First-principles data

- SrCeN2 (space group R-3m): GGA-PBEsol unit-cell parameter a 3.616 Å, c 17.76 Å; vs experimental value: a = 3.622, c = 17.958 Å (diffraction)
- (110)-oriented Ca4PdAg surface (space group P4/mcc, no. 124), 10.4 Å slab: mBEEF DOS within ~0.2 eV of EF 0.627 states/eV per atom